Simulation summary

Task: estimate the DFT-PBE result for Heusler YCu2In (Fm-3m).
Answer: cell volume per atom 18.4 Å^3/atom
Experiment gives it a volume of 17.98 Å³/atom (diffraction).

Task: estimate the DFT-r2SCAN result for rhombohedral K2Sn2O3 (R-3m).
Answer: magnetization M 0.00 μ_B/atom

Task: estimate the harmonic phonons (r2SCAN+U, with PBEsol+U's Born charges) result for BeAl2VO6 (Pna21).
Answer: lowest optical phonon frequency at Γ from r2SCAN+U (negative if imaginary) 167 cm-1, highest Γ-point phonon frequency without LO-TO splitting (r2SCAN+U) 931 cm-1, lowest phonon frequency at cell-doubling wave vectors (r2SCAN+U, negative if imaginary) 95 cm-1, imaginary soft-mode frequency from r2SCAN with a Hubbard U correction (most negative value, 0 if none) 0 cm-1, maximum phonon frequency ω_max calculated with r²SCAN+U 1012 cm-1 and average vibrational frequency from r2SCAN with a Hubbard U correction 500 cm-1

Task: estimate the RPBE result for B2 LaMg (Pm-3m) (compare: elements).
Answer: GGA-RPBE atomic volume 32.39 Å^3/atom and ΔEf (RPBE) -0.123 eV atom⁻¹
Experimentally, it has a volume of 31.29 Å³/atom (diffraction) and a formation enthalpy of -4.3 kcal/mol, or -0.0932 eV/atom (298 K).

Q: What does DFT-r2SCAN give for Ba2ReO4 (I4/mmm)?
A: The ρ_calc is 7.99 g/cm³, the signed distance to the hull of all other phases (positive above) is 32 meV atom⁻¹ and the cohesive energy of the solid is 5.74 eV atom⁻¹.

Q: What does DFT-PBE give for Hf4Os3Ir2Sb4 (P-43m)?
A: The enthalpy of formation is -0.43 eV atom⁻¹.

Task: estimate the DFT-r2SCAN result for SrAu4Ga4 (P4/nbm).
Answer: magnetization M 0.00 μ_B/atom

Q: What does DFT-HSE06 give for Sr2ZrO4 (Cmce)?
A: The calculated Eg (direct) is 5.07 eV.